crystal & space group & case & theory & remark & result & lab value \\
\hline
In2GaAlO6 & P-6m2 & neutral Ga-on-In antisite defect, 30-atom simulation cell & PBE0@PBE & - & calculated width of the largest electronic gap close to E$_F$ 3.778 eV; calculated E$_{LUMO}$ − E$_{HOMO}$ 3.778 eV & - \\
Al2CTe & R3m & - & r2SCAN & doubtful: it includes the strain energy of another functional's geometry & E$_{form}$ -0.06 eV/atom & - \\
Pd$_2$CoMn & No. 47 & - & revPBE & - & calculated electronic band gap 0.00 eV & - \\
Li4NF & I41/a & neutral N vacancy, 24-atom cell, from the pure elements & PBE+D3(BJ) & doubtful: it includes the strain energy of another functional's geometry & E$_f$ 3.90 eV & - \\
SiGe & No. 187 & aluminum at the silicon position (next to 4 Si), 1 out of 36 & MACE-MPA-0 (machine-learned potential) & - & energy of substitution 0.45 eV & - \\
xenotime YPO4 & I41/amd & - & PBEsol & - & CBM effective mass 1.44 m₀ & - \\
SnMgCTe & - & slab model of the (11-20) surface, film thickness ~8 Å, plane indexed on the ordered lattice, Se replacing the outermost Te atoms & HSE06 & - & calculated electronic band gap 0.29 eV & - \\
Ni & Fm-3m & (110) surface, 4.9 Å film & PBE & - & electronic DOS in a window of about ±0.2 eV centered on the Fermi energy 2.046 states/eV per atom; spin polarization P close to the Fermi level -84.11 %; maximum atom-resolved spin moment 0.734 μB & - \\
Mg$_3$CdTe$_4$ & No. 6 & - & PBEsol & - & calculated density 4.301 g/cm^3; average nearest-neighbour interatomic distance 2.789 Å; lattice parameter a 7.442 Å; b lattice parameter 4.570 Å; unit cell dimension c 7.898 Å; β angle of the conventional unit cell 90.01 degrees & - \\
Zn$_2$BeCd$_2$Mg$_3$S$_8$ & No. 35 & - & TPSS & doubtful & directionally averaged hole effective mass (harmonic mean) 0.588 m₀ & - \\
WGeSi & - & slab model of the (110) surface, slab thickness of about 14 Å & PBE & - & workfunction 4.33 eV & - \\
stishovite (silicon dioxide) & - & - & PW91 & - & calculated electronic band gap 5.20 eV & optical gap = 8.75 eV (single crystal, 290 K, optical absorption threshold) \\
AlBN$_2$(0 1 0) surface & No. 8 & 4.0 Å thick & PBEsol & - & E$_{vac}$ − E$_{CBM}$ 3.70 eV & - \\
PdHfSi & No. 62 & neutral silicon-site vacancy, 24 atoms/cell & PBEsol & - & calculated E$_{LUMO}$ − E$_{HOMO}$ 0.000 eV & - \\
Sb$_6$STe$_8$ & No. 12 & two-dimensional structure, layer count 1 & PBE+D3(BJ) & - & cleavage energy 0.44 J/m² & - \\
TiHfGe$_2$Si$_2$(1 1 0) surface & No. 22 & 4.4 Å thick & LDA & - & electronic DOS in a window of about ±0.2 eV centered on the Fermi energy 0.606 states/eV per atom & - \\
lithium orthothiophosphate (Li$_3$PS$_4$) & No. 121 & - & PBE+D4 & - & calculated electronic band gap 2.77 eV & - \\
magnesium silicon diphosphide (MgSiP$_2$) & No. 33 & (0 1 0) surface, 8.1 Å thick & r2SCAN+rVV10 & doubtful: it includes the strain energy of another functional's geometry & surface formation energy 0.88 J/m² & - \\
PbYPS & No. 123 & - & PBEsol & - & lattice parameter a 4.053 Å; unit cell dimension c 5.754 Å & - \\
W & Im-3m & (110) surface, 11.2 Å film & PBEsol & - & surface formation energy 3.62 J/m² & W (Im-3m): mean surface energy = 2.8 J/m² (crystal-vapor) \\
IrNiCoSi$_6$ & No. 44 & - & PET-OMat-S (machine-learned potential) & - & V/N 13.9 Å³/atom & - \\
Ru3Pt & Pmm2 & - & rev-vdW-DF2 & - & electronic DOS in a window of about ±0.4 eV centered on the Fermi energy 1.106 states/eV per atom & - \\
SnZrHfSe$_2$S$_4$ & - & two-dimensional structure & r2SCAN & doubtful: it includes the strain energy of another functional's geometry & enthalpy of mixing from the two-dimensional end members HfZrSnSe$_6$ and HfZrSnS$_6$ of the same structure type -0.361 meV atom⁻¹ & - \\
Zn$_3$Hg$_2$MgO$_6$ & No. 5 & - & PBEsol & - & separation of the closest pair of atoms 1.975 Å & - \\
In$_4$P$_3$N & No. 215 & neutral antisite phosphorus on the indium sublattice, 32 atoms/cell & PBE & - & electronic DOS in a window of about ±0.4 eV centered on the Fermi energy 0.065 states/eV per atom & - \\
SrCo2Ge2 & I4/mmm & (101) surface, 3.7 Å film & PET-MAD-S 1.6 (machine-learned potential) & - & surface formation energy 1.31 J/m² & - \\
Sn$_2$SeS$_3$ & No. 164 & two-dimensional structure, layer count 1 & MACE-MPA-0+D3(BJ) (machine-learned potential) & - & cleavage energy 0.36 J/m² & - \\
WNbO$_4$(1 0 0) surface & No. 65 & 13.9 Å thick & LDA & - & surface formation energy 1.74 J/m² & - \\
TaWMo & Fmm2 & (010) surface, 11.5 Å film & EAM (force field) & - & surface formation energy 2.25 J/m² & - \\
aluminium tantalate (AlTaO$_4$) & No. 13 & - & PBE & - & E$_{form}$ -2.93 eV/atom & - \\
dilithium cuprate (Li$_2$CuO$_2$) & No. 71 & (0 1 0) surface, 7.4 Å thick & PBE & doubtful & maximum atom-resolved spin moment 0.560 μB & - \\
La2Y3LuO9 & Cm & neutral La-on-Y antisite (site 1 of 3), 30-atom cell & PBE & - & average outward breathing displacement of the defect's nearest neighbours 0.080 Å; maximum host-atom displacement Δr$_{max}$ 0.141 Å & - \\